When rhombohedral SbInSe2Te [R3m, #160] is calculated with PET-OMAD-S+D3(BJ) (machine-learned potential), the shear modulus (Hill average) is 16.89 GPa, the Young's modulus (Hill average) is 45.55 GPa, the elastic constant C11 is 78.95 GPa, the elastic constant C12 is 38.39 GPa, the elastic constant C13 is 40.96 GPa and the elastic constant C33 is 58.17 GPa. When CuZn2O3 [P3m1] is calculated with MACE-MPA-0 (machine-learned potential), the shear modulus (Hill average) is 28.64 GPa, the Young's modulus (Hill average) is 79.73 GPa, the elastic constant C11 is 182.2 GPa, the elastic constant C12 is 106.6 GPa, the elastic constant C13 is 85.61 GPa and the elastic constant C33 is 188.7 GPa. When Co4Ni4Ge3Si5 [Pm] is calculated with MACE-MPA-0 (machine-learned potential), the shear modulus (Hill average) is 75.74 GPa and the Young's modulus (Hill average) is 197.3 GPa. When tetragonal cadmium mercury sulfide CdHgS2 [P-4m2, #115] is calculated with PBEsol, the shear modulus (Hill average) is 16.50 GPa, the Young's modulus (Hill average) is 45.39 GPa, the elastic constant C11 is 89.40 GPa, the elastic constant C12 is 38.83 GPa, the elastic constant C13 is 54.76 GPa and the elastic constant C33 is 72.02 GPa. We ran MACE-MPA-0 (machine-learned potential) on monoclinic titanium iridium nickel silicide Ti4IrNi3Si4 [Pm, #6] and found that its shear modulus (Hill average) is 85.30 GPa, its Young's modulus (Hill average) is 218.7 GPa, its Poisson's ratio (Hill average) is 0.282, its longitudinal speed of sound in a polycrystal is 6.416 km/s, its transverse speed of sound in a polycrystal is 3.535 km/s and its elastic Debye temperature is 491.1 K. When tetragonal barium silver selenide BaAg2Se2 [I4/mmm, #139] is calculated with LDA, the shear modulus (Hill average) is 25.50 GPa, the Young's modulus (Hill average) is 67.76 GPa, the elastic constant C11 is 104.0 GPa, the elastic constant C12 is 43.40 GPa and the elastic constant C13 is 48.33 GPa. When orthorhombic lithium lanthanum cadmium arsenide LiLaCdAs2 [Pmmm, #47] is calculated with PBEsol, the shear modulus (Hill average) is 36.21 GPa, the Young's modulus (Hill average) is 91.52 GPa, the Poisson's ratio (Hill average) is 0.264, the longitudinal speed of sound in a polycrystal is 4.196 km/s, the transverse speed of sound in a polycrystal is 2.377 km/s and the elastic Debye temperature is 284.6 K. We ran GFN1-xTB (tight binding) on orthorhombic SiGe [Imm2, #44] and found that its shear modulus (Hill average) is 29.17 GPa, its Young's modulus (Hill average) is 77.04 GPa, its Poisson's ratio (Hill average) is 0.320, its Vickers hardness (empirical estimate) is 4.405 GPa, its longitudinal speed of sound in a polycrystal is 5.662 km/s and its transverse speed of sound in a polycrystal is 2.911 km/s. We ran PET-OMat-S (machine-learned potential) on rhombohedral InBNSb [R3m, #160] and found that its shear modulus (Hill average) is 43.39 GPa, its Young's modulus (Hill average) is 110.8 GPa, its elastic constant C11 is 158.0 GPa, its elastic constant C12 is 52.34 GPa, its elastic constant C13 is 35.88 GPa and its elastic constant C33 is 182.3 GPa. When orthorhombic Ga3AlP2Sb2 [Amm2, #38] is calculated with PET-MAD-S 1.6 (machine-learned potential), the shear modulus (Hill average) is 36.74 GPa, the Young's modulus (Hill average) is 91.99 GPa, the Poisson's ratio (Hill average) is 0.252, the Vickers hardness (empirical estimate) is 5.547 GPa, the longitudinal speed of sound in a polycrystal is 4.905 km/s and the transverse speed of sound in a polycrystal is 2.824 km/s. When Cd3SSe2 [I-4m2] is calculated with SevenNet-0 (machine-learned potential), the shear modulus (Hill average) is 13.84 GPa, the Young's modulus (Hill average) is 37.81 GPa, the elastic constant C11 is 69.54 GPa, the elastic constant C12 is 30.43 GPa, the elastic constant C13 is 41.67 GPa and the elastic constant C33 is 57.33 GPa. When trigonal HfTiCN [P3m1, #156] is calculated with PET-MAD-S 1.6 (machine-learned potential), the shear modulus (Hill average) is 140.7 GPa, the Young's modulus (Hill average) is 351.8 GPa, the elastic constant C11 is 465.7 GPa, the elastic constant C12 is 130.7 GPa, the elastic constant C13 is 102.8 GPa and the elastic constant C33 is 508.9 GPa. When Zn6SeSTe4 [P3] is calculated with Stillinger-Weber (force field), the shear modulus (Hill average) is 30.07 GPa, the Young's modulus (Hill average) is 79.71 GPa, the elastic constant C11 is 123.0 GPa, the elastic constant C12 is 59.97 GPa, the elastic constant C13 is 50.69 GPa and the elastic constant C33 is 118.0 GPa. When cubic SnO (tin monoxide) [Fm-3m, #225] is calculated with PET-OMat-S (machine-learned potential), the shear modulus (Hill average) is 33.00 GPa, the Young's modulus (Hill average) is 89.21 GPa, the elastic constant C11 is 153.6 GPa, the elastic constant C12 is 73.36 GPa, the elastic constant C44 is 28.95 GPa and the Poisson's ratio (Hill average) is 0.351. We ran PET-OMat-S (machine-learned potential) on cubic perovskite barium ruthenate [Pm-3m, #221] and found that its shear modulus (Hill average) is 70.37 GPa, its Young's modulus (Hill average) is 182.7 GPa, its elastic constant C11 is 232.2 GPa, its elastic constant C12 is 110.1 GPa and its elastic constant C44 is 77.38 GPa. We ran PBE on silicon-XII (remark: doubtful) and found that its shear modulus (Hill average) is 63.97 GPa, its Young's modulus (Hill average) is 151.5 GPa, its Poisson's ratio (Hill average) is 0.184, its Vickers hardness (empirical estimate) is 9.660 GPa, its longitudinal speed of sound in a polycrystal is 8.037 km/s and its transverse speed of sound in a polycrystal is 5.000 km/s. In the lab, Si (Fd-3m) shows a shear modulus of 66.6 GPa (isotropic aggregate from single-crystal elastic data), a Poisson's ratio of 0.27 (298 K), a Vickers hardness of 12 GPa, a longitudinal speed of sound of 8.47 km/s and a transverse speed of sound of 5.35 km/s (298 K, isotropic average from elastic moduli). In the lab, Si (phase not stated) shows a Young's modulus of 160 GPa (membrane material). We ran PET-MAD-S 1.6 (machine-learned potential) on monoclinic GeSi5C5Sn [Cm, #8] and found that its shear modulus (Hill average) is 121.0 GPa, its Young's modulus (Hill average) is 294.1 GPa, its Poisson's ratio (Hill average) is 0.215, its Vickers hardness (empirical estimate) is 18.27 GPa, its longitudinal speed of sound in a polycrystal is 8.809 km/s and its transverse speed of sound in a polycrystal is 5.306 km/s. We ran r²SCAN on InN (indium nitride) and found that its shear modulus (Hill average) is 56.34 GPa, its Young's modulus (Hill average) is 149.0 GPa, its elastic constant C11 is 223.0 GPa, its elastic constant C12 is 110.8 GPa, its elastic constant C13 is 91.43 GPa and its elastic constant C33 is 227.4 GPa. Measurements on InN (P63mc) find a C12 of 104 GPa (wurtzite, 300 K). Measurements on InN (P63mc) find a C11 of 225 GPa (film, grazing-incidence inelastic x-ray scattering), a C13 of 108 GPa (film, grazing-incidence inelastic x-ray scattering) and a C33 of 265 GPa (film, grazing-incidence inelastic x-ray scattering). We ran PET-MAD-S 1.6 (machine-learned potential) on orthorhombic CuInAsCl [I2_12_12_1, #24] and found that its shear modulus (Hill average) is 16.70 GPa and its Young's modulus (Hill average) is 44.47 GPa. We ran SevenNet-0 (machine-learned potential) on rhombohedral hafnium titanium niobium nitride HfTi3NbN5 [R3m, #160] and found that its shear modulus (Hill average) is 101.1 GPa, its Young's modulus (Hill average) is 268.9 GPa, its elastic constant C11 is 397.6 GPa, its elastic constant C12 is 178.8 GPa, its elastic constant C13 is 222.8 GPa and its elastic constant C33 is 330.4 GPa. We ran MACE-MPA-0 (machine-learned potential) on Al2AsSb [P-4m2] and found that its shear modulus (Hill average) is 28.29 GPa, its Young's modulus (Hill average) is 73.39 GPa, its elastic constant C11 is 102.1 GPa, its elastic constant C12 is 27.51 GPa, its elastic constant C13 is 48.86 GPa and its elastic constant C33 is 88.14 GPa. We ran MACE-MPA-0 (machine-learned potential) on WCrP4 [Cm] and found that its shear modulus (Hill average) is 99.04 GPa, its Young's modulus (Hill average) is 245.1 GPa, its Poisson's ratio (Hill average) is 0.237, its longitudinal speed of sound in a polycrystal is 6.354 km/s, its transverse speed of sound in a polycrystal is 3.728 km/s and its elastic Debye temperature is 510.9 K. We ran PET-OMat-S (machine-learned potential) on monoclinic TiNbAl6 intermetallic [C2/m, #12] and found that its shear modulus (Hill average) is 85.60 GPa and its Young's modulus (Hill average) is 205.6 GPa. We ran r²SCAN on cuprite cuprous oxide and found that its shear modulus (Hill average) is 7.34 GPa, its Young's modulus (Hill average) is 21.62 GPa, its elastic constant C11 is 138.9 GPa, its elastic constant C12 is 121.3 GPa and its elastic constant C44 is 6.50 GPa. Measurements on Cu2O (Pn-3m) find a shear modulus of 10.35 GPa (Cu2O type, Hill average from single-crystal elastic constants, ultrasonic pulse), a Young's modulus of 30.12 GPa, a C11 of 121 GPa (cuprite, simple cubic, quoted earlier experiment), a C12 of 105 GPa (cuprite, simple cubic, quoted earlier experiment) and a C44 of 13.6 GPa (cuprite, 293 K).